Simulation summary

## Ge4 Y3 (Cmcm), spin polarisation off
PBE results
density: 5.91 g/cm³
E_coh per atom: 4.74 eV atom⁻¹
DOS at EF: 0.33 per eV per atom

## K1 O8 S2 V1 (R-3)
r2SCAN+U results
shear elastic modulus: 26 GPa
tensile modulus: 59 GPa

## Cl7 Cs1 W2 (I4/mmm)
r2SCAN+U+rVV10 results
cell volume per atom: 24.8 A^3/atom

## Ge1 H1 Hf2 (I4/mcm)
r2SCAN results
ΔEf: -0.72 eV atom⁻¹

## Ca2 Mn1 N3 (Immm)
r2SCAN+rVV10 results
site magnetic moment (max.): 2.14 Bohr magnetons
magnetization: 0.16 T
unsigned degree of spin polarisation at EF: 72 %
energy advantage of parallel spin alignment over the best alternative arrangement: 21 meV per magnetic atom

## ordered AuI0.75Cl0.25 (Cmm2)
rev-vdW-DF2 results
cell volume per atom: 30.8 A^3/atom

## Li4 Mn3 O8 (F222)
r2SCAN results
site magnetic moment (max.): 2.45 Bohr magnetons
magnetization: 0.00 T
energy advantage of parallel spin alignment over the best alternative arrangement: -1 meV per magnetic atom

## I6 Pt1 Sn1 (R3), gap: HSE06, wavelength: 589, thickness: 500
r2SCAN+rVV10 results
theoretical Kane energy EP of the lowest direct interband transition: 0.27 eV

## As1 Pd2 (Fm-3m)
r2SCAN results
net spin moment: 0.00 Bohr magnetons per atom

## Cl3 Cu2 (Imm2)
r2SCAN+rVV10 results
density: 3.68 g/cm³
decomposition energy (negative if stable): 29 meV atom⁻¹
E_coh per atom: 3.16 eV atom⁻¹
DOS at EF: 0.78 per eV per atom

## Cl7 Cs3 Mg2 (I4/mmm)
PBE results
theoretical Eg (direct): 4.59 eV

## Hf1 Ir1 Si1 (P-62m), compare: structure
RPBE results
bandgap computed using the RPBE functional: 0.00 eV
lab value: Hf1 Ir1 Si1 (C37 (Co2Si type), Pnma): band gap 0 eV (a metal, no gap)

## Bi3 Cl1 O2 S2 (I4mm)
HSE06 results
theoretical Eg (direct): 1.25 eV

## Ba2SiS4 (P21/m)
r2SCAN results
net spin moment: 0.00 Bohr magnetons per atom

## Ag2CO3 (P1)
HSE06 results
theoretical bandgap: 1.94 eV
lab value: Ag2CO3 (monoclinic, P21/m): band gap 2.36 eV (powder, UV-vis diffuse reflectance)

## In2 Ir1 Na1 (Cmcm)
r2SCAN results
ΔEf: -0.21 eV atom⁻¹

## ordered Sr0.5Ca1.5MnO4 (P4mm)
r2SCAN+U results
ΔEf: -2.76 eV atom⁻¹

## Ca2 Mn1 O6 Sb1 (P21/m)
PBEsol+DMFT at 600 K, paramagnetic results
largest DMFT instantaneous on-site magnetic moment (z component): 3.99 Bohr magnetons
largest screened local moment along one axis from paramagnetic DMFT: 3.9 Bohr magnetons
PM-phase electronic gap within DMFT: 1.5 eV

## F4 Li1 Ti1 (I41md)
r2SCAN results
cell volume per atom: 11.2 A^3/atom

## Ba1 Cl6 Zr1 (R-3)
r2SCAN+rVV10 results
ΔEf: -2.46 eV atom⁻¹

## K1 P1 S3 (R3m)
r2SCAN+rVV10 results
ΔEf: -0.73 eV atom⁻¹

## Fe1 Nd1 O4 Sr1 (Cmcm)
r2SCAN+U results
remark: 4f moments left out
site magnetic moment (max.): 3.84 Bohr magnetons
magnetization: 0.00 T
energy advantage of parallel spin alignment over the best alternative arrangement: -235 meV per magnetic atom

## ytterbium fluoride (Pnma)
r2SCAN results
remark: the magnetic order is undecided
site magnetic moment (max.): 0.98 Bohr magnetons
magnetization: 0.25 T
energy advantage of parallel spin alignment over the best alternative arrangement: 0.0 meV per magnetic atom

## η-TiNi3
PBEsol results
cell volume per atom: 11.3 A^3/atom
lab value: volume 11.67 Å³/atom (diffraction)